According to SevenNet-0 (machine-learned potential), Al6GaN7 (space group R3m) has an elastic constant C44 of 83.90 GPa, a Poisson's ratio (Hill average) of 0.289 and a Vickers hardness (empirical estimate) of 14.70 GPa. According to DFT (LDA), the (11-20) surface plane of SnCdTe3 (space group R3m) (t_film = 6.5 Å) (remark: doubtful: it includes the strain energy of another functional's geometry) has a surface energy of 0.44 J/m2. At the RPBE level, ZnBe3STe3 (space group R3m) shows a hole mass (harmonic mean over directions) of 0.311 m_e. At the DFT-PBEsol level, the (10-10) surface plane of hexagonal barium chloride (t_film = 13.9 Å) shows a mean distance to the nearest neighbour of 3.044 Å, a distance between the film's outermost nuclei of 12.51 Å and a shortest distance between two atoms of 2.940 Å. According to DFT-PBE, iridium (space group Cmcm) has a lattice constant a of 2.747 Å, a lattice constant b of 4.763 Å, a lattice constant c of 4.458 Å, a density of 21.89 g/cm³, a mean distance to the nearest neighbour of 2.735 Å and a mean distance from Ir to its 12 nearest neighbours of 2.742 Å. As measured, Ir (fcc, Fm-3m) has a density of 22.4 g/cm³ (293 K). At the DFT-PBEsol level, the (0 0 1) surface plane of beta-tin silicon (space group I41/amd) (t_film = 10.5 Å) shows a mean distance to the nearest neighbour of 2.433 Å, a distance between the film's outermost nuclei of 9.265 Å and a shortest distance between two atoms of 2.422 Å. At the DFT (LDA) level, a neutral interstitial hydrogen atom (H_i) in GaIn2N3 (space group Imm2) (30-atom host supercell, chemical potentials taken from the elemental phases) (remark: doubtful: it includes the strain energy of another functional's geometry) shows a formation energy of 0.58 eV. According to PET-MAD-S 1.6+D3(BJ) (machine-learned potential), S (space group P3121) has a volume of 25.0 Å³/atom. As measured, S (Fddd) has a volume of 25.78 Å³/atom (diffraction). At the DFT (LDA) level, the (0 1 0) surface plane of hafnium orthosilicate (space group Cmmm) (t_film = 6.5 Å) (remark: doubtful: it includes the strain energy of another functional's geometry) shows a surface energy of 1.42 J/m2. At the DFT-r2SCAN level, a slab cut parallel to the (110) plane of BiNa (thickness ≈ 14 Å, indexed as {100} in the underlying cubic cell) shows a density of states within about 0.2 eV of the Fermi level of 0.430 states/eV per atom. At the rev-vdW-DF2 level, a sheet of PbHgTe2 (space group P3m1) (1 layer) shows an electron affinity of 4.93 eV. At the DFT-PBEsol level, the (11-20) surface plane of SnAgAu2 (space group P-6m2) (t_film = 6.3 Å) shows a work function of 4.55 eV.